cubic ordered KBr0.75Cl0.25 [Pm-3m] by PET-OMAD-S (machine-learned potential) => volume 34.0 Å³ per atom
Al [Fm-3m], -0.75% biaxial strain in the (001) plane by EAM (force field) => volume 16.5 Å³ per atom; vs measured: unstrained Al (Fm-3m): volume 16.41 Å³/atom (diffraction)
tetragonal Ga2InN4Sc [P4mm] by PET-OMAD-S (machine-learned potential) => volume 10.8 Å³ per atom
stishovite (SiO2) [P42/mnm], at 2 GPa by BKS (force field) => volume 7.6 Å³ per atom; vs measured: SiO2 (P42/mnm) at ambient pressure: volume 7.75 Å³/atom (diffraction)